Benchmark for C7H7ClN2 (Cc)

Volume. Calculations give 10.03 Å³/atom with r²SCAN+rVV10. In the lab it is 10.54 Å³/atom (293 K, diffraction).